First-principles data

Crystal  Space group  Case  expt.  Method  Remark  Result
beta-TeO2  -  at a pressure of 2 GPa  -  rev-vdW-DF2  -  electron band mass 0.51 m₀
Al3 As2 In1 Sb2  R3m, rhombohedral  -  -  r2SCAN meta-GGA  -  crystal density 4.459 g cm⁻³; ⟨d_NN⟩ 2.567 Å; lattice constant a 4.253 Å; lattice parameter c 42.02 Å; ⟨d⟩ from the Sb site to its 4 NNs 2.677 Å
Ag3InGa2Se6  C2/m  -  -  r2SCAN meta-GGA  -  ΔE_f -0.39 eV/atom
Bi2 Sb1 Zr1  Cmc2_1, orthorhombic  -  -  AM05  -  atomic volume 26.7 Å^3/atom
C6H11F6N2P  P2_1/c, monoclinic  -  -  DSH  -  calculated E_gap 8.61 eV
Al1 V2  I4/mcm, tetragonal  -  -  PET-OMat-S (machine-learned potential)  without LO-TO splitting  highest optical phonon frequency at Γ 510 cm⁻¹
InGa6N7  R3m  -  -  DFT (PBEsol)  -  atomic volume 11.9 Å^3/atom
As1 Cd1 K1 Na1 Sb1 Zn1  P3m1, trigonal  -  -  DFT-LDA  -  ΔE_f -0.35 eV/atom
Al1 N4 Sc2 Y1  Pmmm, orthorhombic  -  -  optB88-vdW  -  lowest ω_opt(Γ) (< 0 if imaginary) -181.6 cm⁻¹
Cd2 La1 Ni1  Cmcm, orthorhombic  uniaxial [010] strain of +1.5%  -  SevenNet-l3i5 (machine-learned potential)  -  energy difference ΔE with respect to the unstrained lattice 0.691 meV atom⁻¹; uniaxial stress (tension positive) 0.648 GPa
Ga2In2B2AsSb5  Pmm2  at 3 GPa  -  r2SCAN meta-GGA  -  longest Ga–neighbour distance in the first coordination sphere 2.596 Å; dilatation ΔV/V -4.265 %
Ta2CrFe  P4/mmm  -  -  r2SCAN meta-GGA  doubtful: the run may have ended in a false, metastable or unconverged electronic or spin state  electronic density of states near the Fermi level (within about 0.4 eV) 0.672 states/eV per atom; degree of spin polarisation around E_F 3.69 %; maximum atom-resolved spin moment 1.454 Bohr magnetons; energy per atom referenced to the Fm-3m atomic arrangement -9.395 meV atom⁻¹
As2 C2 F12 N2 Te4  P2_1/c, monoclinic  at a pressure of 0.5 GPa  -  r2SCAN+D3(BJ)  doubtful  hole effective mass (harmonic mean over directions) 3.691 m₀
AgCu3  P4/nmm  -  -  DFT (PBEsol)  doubtful: two programs disagree under PBEsol  refractive index at 193 nm 1.042
BaSrZrMnO6  F-43m  spins up-up-down  -  HSE06 hybrid DFT  -  maximum atom-resolved spin moment 2.585 Bohr magnetons; relative total energy (ferromagnetic start = 0) -11.89 meV per Mn atom
Ga1 In2 Zr3  P4/mmm, tetragonal  uniaxial [100] strain of -1.5%  -  DFT (PBEsol)  -  electronic density of states near the Fermi level (within about 0.2 eV) 0.741 states/eV per atom; energy difference ΔE with respect to the unstrained lattice 2.185 meV atom⁻¹; uniaxial stress (tension positive) -2.041 GPa
Au3 Cu1  P6_3/mmc, hexagonal  -  Au3 Cu1 (Pm-3m): volume 15.76 Å³/atom (diffraction)  r2SCAN meta-GGA  -  atomic volume 16.1 Å^3/atom
CoFeAs  F-43m  -  -  r2SCAN meta-GGA  doubtful: the cell is unstable against strain in DFT  elastic modulus C11 79.48 GPa; elastic modulus C12 165.2 GPa; elastic modulus C44 -14.60 GPa
ordered Cd0.25Hg0.75S  P-43m, cubic  -  -  DFT (PBEsol)  -  atomic volume 25.3 Å^3/atom
Ta2Nb2MoP5  P-6m2  P-6m2 order with 20% unlike pairs  -  AM05  -  electronic density of states near the Fermi level (within about 0.4 eV) 0.306 states/eV per atom
Al2 Cu2 Ge1 Se8 Si1  C2, monoclinic  -  -  DFT (PBEsol)  -  hole effective mass (harmonic mean over directions) 0.389 m₀
Ba3 La4 O9  R3, rhombohedral  -  -  DFT (PBEsol)  -  ΔE_f -3.15 eV/atom
Co5 Mo2 Ni4 W1  Pmm2, orthorhombic  -  -  TM  -  electronic density of states near the Fermi level (within about 0.4 eV) 1.161 states/eV per atom
Al1 Cu4 Ga2 In1 Pd4 Sc4  I-42m, tetragonal  -  -  SOGGA11  -  atomic volume 16.7 Å^3/atom